[r²SCAN] YAG (Y3Al5O12) (Ia-3d): formation energy from the elements = -3.6 eV per atom [experiment: formation enthalpy -7177 kJ/mol (298 K, calorimetry)]
[PET-OMat-S (machine-learned potential)] trigonal Ni₃Ir₂Co₅ (#156): formation energy from the elements = 0.1 eV per atom